Computed values

YNp₂CN₂ (P4/nmm) / r2SCAN / volume: 15.3 Å³/atom
dicopper sulfide (P3̄m1) / r2SCAN+rVV10 / volume: 13.9 Å³/atom [experiment: Cu2S (P43212): volume = 15.02 Å³/atom (diffraction)]